{"formula": "vanadium (V)", "sg": "P63/mmc", "xc": "MS0", "density of states within about 0.2 eV of the Fermi level [states/eV per atom]": 1.596, "mean Fermi velocity [10⁵ m/s]": 2.391}
{"formula": "GePb3", "sg": "Pmmn", "xc": "PBEsol", "remark": "without LO-TO splitting", "top optical phonon [cm⁻¹]": 179}
{"formula": "tetragonal calcium titanium oxide", "sg": "I4/mcm", "case": "-0.75% uniaxial strain along [110]", "xc": "rigid-ion Morse (force field)", "energy relative to the unstrained cell [meV/atom]": 0.436, "uniaxial stress, positive in tension [GPa]": -1.657}
{"formula": "Co3Cu2Ni", "sg": "C2/m", "xc": "PBEsol", "energy of formation [eV per atom]": 0.11}
{"formula": "VFeRhPt", "sg": "Pmmm", "case": "at 6 GPa", "xc": "PBEsol", "remark": "doubtful", "volume [Å³ per atom]": 12.8}
{"formula": "LiMnAsO", "sg": "Pmma", "xc": "PBEsol", "volume [Å³ per atom]": 13.7}
{"formula": "MnFe3PtNi3", "sg": "Imm2", "case": "-1% biaxial strain in the (001) plane", "xc": "r²SCAN", "net moment [μB per atom]": 1.88}
{"formula": "RbAsCl4", "sg": "C2", "xc": "PBEsol", "elastic Debye temperature [K]": 86.33}
{"formula": "zirconium tritelluride (ZrTe3)", "sg": "P4/mmm", "xc": "revTPSS", "energy of formation [eV per atom]": -0.13}
{"formula": "strontium hexafluorogermanate (SrGeF6)", "sg": "R-3m", "xc": "PET-MAD-S 1.6 (machine-learned potential)", "energy of formation [eV per atom]": -3.35}
{"formula": "CaPbSn2Te4", "sg": "Imma", "case": "Imma order with 62% unlike pairs", "xc": "HSE06", "density [g/cm³]": 6.236, "mean distance to the nearest neighbour [Å]": 3.210, "lattice constant a [Å]": 9.070, "lattice constant b [Å]": 12.85, "lattice constant c [Å]": 9.095}
{"formula": "Cu2CaGeS2Te2", "sg": "P1", "xc": "SevenNet-l3i5 (machine-learned potential)", "volume [Å³ per atom]": 24.6}
{"formula": "SbS2H", "sg": "R3m", "xc": "rMS-RPBEl", "remark": "doubtful: it includes the strain energy of another functional's geometry", "energy of formation [eV per atom]": 0.64}
{"formula": "Sn3Ge2", "sg": "Cm", "case": "+3.6% shear strain between [100] and [010]", "xc": "PBEsol", "density of states within about 0.2 eV of the Fermi level [states/eV per atom]": 0.437, "energy relative to the unstrained cell [meV/atom]": 2.034, "shear stress [GPa]": 0.762}
{"formula": "Zr4CdC2As", "sg": "P-6m2", "xc": "SevenNet-0 (machine-learned potential)", "energy of formation [eV per atom]": -0.81}
{"formula": "CdNi5", "sg": "P-62m", "xc": "MS-PBEl", "remark": "doubtful: it includes the strain energy of another functional's geometry", "energy of formation [eV per atom]": 0.16}
{"formula": "YRu3AlSn", "sg": "P63/mmc", "xc": "PBEsol", "energy of formation [eV per atom]": -0.20}
{"formula": "Cs2VF2I4", "sg": "I4/mmm", "xc": "r²SCAN", "hole mass (harmonic mean over directions) [m_e]": 0.938, "largest spin moment on one atom [μB]": 1.000}
{"formula": "In2Ga2B4AsP7", "sg": "P1", "case": "P1 order with 25% unlike pairs", "xc": "PBEsol", "remark": "doubtful: the gap is so narrow that the bands may be crossed or inverted", "calculated smallest direct gap [eV]": 0.102}
{"formula": "HfTi3Si4", "sg": "Pmmm", "case": "-3% uniaxial strain along [100]", "xc": "r²SCAN", "longest distance from Si to its first shell of neighbours [Å]": 2.954, "mean transverse strain [%]": 1.097}
{"formula": "PbGe8C", "sg": "R3m", "xc": "LDA", "remark": "doubtful: it includes the strain energy of another functional's geometry", "energy of formation [eV per atom]": 0.40}
{"formula": "Cr3NbHf2N6", "sg": "P3m1", "case": "at 2.5 GPa", "xc": "HSE06", "density of states within about 0.4 eV of the Fermi level [states/eV per atom]": 0.169, "spin polarisation near the Fermi level [%]": -33.71, "largest spin moment on one atom [μB]": 2.677}
{"formula": "AgAl2Se4", "sg": "P-42m", "xc": "PBEsol", "bulk modulus [GPa]": 39}
{"formula": "beta-tungsten(VI) oxide", "sg": "Pbcn", "case": "at 4 GPa", "experimental value": "WO3 (P21/c) at ambient pressure: volume 13.22 Å³/atom (diffraction)", "xc": "PBEsol", "volume [Å³ per atom]": 12.6}
{"formula": "CoAg", "sg": "P4/nmm", "xc": "EAM (force field)", "remark": "without LO-TO splitting", "top optical phonon [cm⁻¹]": 257}
{"formula": "Co2Pt4AuCu", "sg": "P4mm", "case": "+3% biaxial strain in the (110) plane, other dimensions held", "xc": "PBEsol+DMFT", "largest lasting moment of a d shell in the paramagnet [μB]": 1.707, "largest instantaneous moment of a d shell [μB]": 1.949}
{"formula": "Lu6As3Sb2Bi", "sg": "C2/m", "xc": "SevenNet-0 (machine-learned potential)", "lowest optical phonon at the zone centre (negative if imaginary) [cm⁻¹]": 36.42}
{"formula": "Pd8Ge2Bi", "sg": "C2/m", "xc": "SevenNet-0 (machine-learned potential)", "shear modulus (Hill average) [GPa]": 19.26, "Young's modulus (Hill average) [GPa]": 54.28, "Poisson's ratio (Hill average)": 0.409, "longitudinal speed of sound in a polycrystal [km/s]": 3.385, "transverse speed of sound in a polycrystal [km/s]": 1.325, "elastic Debye temperature [K]": 175.3}
{"formula": "Ga2Al4N3P3", "sg": "Cm", "case": "-1% biaxial strain in the (100) plane", "xc": "HSE06", "calculated smallest direct gap [eV]": 1.190, "energy relative to the unstrained cell [meV/atom]": 2.538, "mean in-plane stress, positive in tension [GPa]": -2.632}
{"formula": "Sc3As2Se", "sg": "P-3m1", "xc": "PET-MAD-S 1.6 (machine-learned potential)", "elastic constant C44 [GPa]": 63.33, "Poisson's ratio (Hill average)": 0.231, "longitudinal speed of sound in a polycrystal [km/s]": 5.593, "transverse speed of sound in a polycrystal [km/s]": 3.309, "elastic Debye temperature [K]": 398.4}
{"formula": "cadmium orthostannate (Cd2SnO4)", "sg": "Fddd", "xc": "r2SCAN+D3(BJ)", "energy of formation [eV per atom]": -1.40}
{"formula": "CrBrI2", "sg": "Ama2", "xc": "LDA", "remark": "not the ground state", "largest spin moment on one atom [μB]": 3.319}